DFT results

With Stillinger-Weber (force field), we obtain for CdZn3Se3Te (space group Cm) (+3% uniaxial strain along [001]) a volume of 26 Å³/atom.
Measurements on LaAlO3 (R-3c) find a volume of 11.05 Å³/atom (diffraction). Calculations on rhombohedral perovskite LaAlO3 with r2SCAN+D3(BJ)-ATM yield a volume of 11 Å³/atom.
With HSE, we obtain for BaRaSr4S6 (space group C2/m) a volume of 30 Å³/atom.
Calculations on Sn2S2SeTe (space group P3m1) with r2SCAN+rVV10 yield a volume of 26 Å³/atom.
Calculations on InMnGaF6 (space group P312) with HSE yield a volume of 17 Å³/atom.
Calculations on W2GeP (space group P4mm) with r2SCAN+rVV10 yield a volume of 14 Å³/atom.
With DFT-LDA, we obtain for CsRbTe2 (space group Pmc2_1) (-2% (001) biaxial strain) a volume of 38 Å³/atom.
Experimentally, unstrained CuSnF6 (P-1) has a volume of 13.44 Å³/atom (diffraction). With HSE, we obtain for CuSnF6 (space group P-1) ([010] axis strained uniaxially by -1.5%) a volume of 14 Å³/atom.
Calculations on Ga2AlP3 (space group P3m1) (+1% biaxial strain in the (0001) plane) with CHGNet 0.3.0 (machine-learned potential) yield a volume of 21 Å³/atom.
Measurements on LiI (Fm-3m) find a volume of 27.00 Å³/atom (diffraction). With GGA-PBEsol, we obtain for LiI (space group P6_3/mmc) a volume of 31 Å³/atom.
With DFT-LDA, we obtain for NaInO2 (space group I-42d) a volume of 15 Å³/atom.
Calculations on ScZrGa (space group P4/nmm) with r2SCAN+D3(BJ)-ATM yield a volume of 20 Å³/atom.
Calculations on Mo5W (space group Cmmm) with r2SCAN-L yield a volume of 16 Å³/atom.
Calculations on LiZrPtGa (space group F-43m) with GGA-PBEsol yield a volume of 15 Å³/atom.
Calculations on Y2InN (space group C2/m) with HSE yield a volume of 21 Å³/atom.
With r²SCAN, we obtain for RhCu7 (space group Fm-3m) a volume of 12 Å³/atom.
Calculations on K2HfTeO6 (space group Fm-3m) ([001] axis strained uniaxially by -1.2%) with GGA-PBEsol yield a volume of 13 Å³/atom.
Calculations on YAlSi2 (space group P-3m1) with SG4 yield a volume of 19 Å³/atom.
Calculations on Fr2Na3Cl5 (space group C2/m) with GGA-PBEsol yield a volume of 30 Å³/atom.
With GGA-PBEsol, we obtain for SrW2O6 (space group C2/m) (-1.5% (001) biaxial strain) a volume of 14 Å³/atom.
Calculations on Rh4NiIrAl6 (space group I4/mmm) with HSE yield a volume of 13 Å³/atom.
In the lab, Ba2PbO4 (I4/mmm) shows a volume of 17.53 Å³/atom (diffraction). Calculations on K2NiF4-type Ba2PbO4 with rev-vdW-DF2 yield a volume of 18 Å³/atom.
Calculations on Ga2Al3S8 (space group C2/m) with MACE-MPA-0 (machine-learned potential) yield a volume of 19 Å³/atom.
Calculations on Ba4N2FI (space group R-3m) with r2SCAN+SOC yield a volume of 27 Å³/atom.
Calculations on anti-CdI2-type Ti2O (space group P-3m1) with SevenNet-0 (machine-learned potential) yield a volume of 12 Å³/atom.
With r2SCAN+rVV10, we obtain for SnSi3S4Te4 (space group P1) a volume of 30 Å³/atom.
With PET-OMAD-S+D3(BJ) (machine-learned potential), we obtain for InAl2BN4 (space group P-42m) (P = 7.5 GPa) a volume of 10 Å³/atom.
Measurements on CsSnCl3 (Pm-3m) find a volume of 33.35 Å³/atom (diffraction). With DFT-LDA, we obtain for CsSnCl3 (space group I4/mcm) a volume of 31 Å³/atom.
Experiment gives unstrained BaCu3O4 (Cmmm) a volume of 14.80 Å³/atom (diffraction). Calculations on BaCu3O4 (space group Cmmm) (+2% (010) biaxial strain) with r²SCAN yield a volume of 15 Å³/atom.
With GGA-PBEsol, we obtain for Y3Sc2InN6 (space group P4/mmm) a volume of 13 Å³/atom.
Calculations on Be2Si2PSb3 (space group C2) with r2SCAN+D4 yield a volume of 22 Å³/atom.
Experiment gives CO2 (Pa-3) at ambient pressure a volume of 14.82 Å³/atom (150 K, diffraction). With r2SCAN+D3(BJ), we obtain for CO2 phase I (P = 6 GPa) a volume of 11 Å³/atom.